| Compound | Space group | System | Method | Volume [A^3/atom] | observed |
|---|---|---|---|---|---|
| L12 Pt3Sn | - | -1% uniaxial strain along [111] | r²SCAN | 16 | unstrained Pt3Sn (Pm-3m): volume = 16.00 Å³/atom (diffraction) |
| In3Al2GaN5As | Cm | - | PET-OMat-S (machine-learned potential) | 15 | - |
| CsNa3S2 | P-4m2 | - | SevenNet-0 (machine-learned potential) | 30 | - |
| In3BN2P2 | P3m1 | - | PET-OMAD-S (machine-learned potential) | 17 | - |
| antiperovskite Li3SeH | - | -0.5% biaxial strain in the (111) plane | GGA-PBEsol | 12 | - |
| Mo4C3 | R-3m | - | GGA-PBEsol | 11 | - |
| Zn2Hg2S3Te | Pmmm | - | SevenNet-l3i5 (machine-learned potential) | 22 | - |
| AgSbS2 (silver antimony sulfide) | P4mm | - | GAM | 25 | AgSbS2 (C2/c): volume = 23.17 Å³/atom (diffraction) |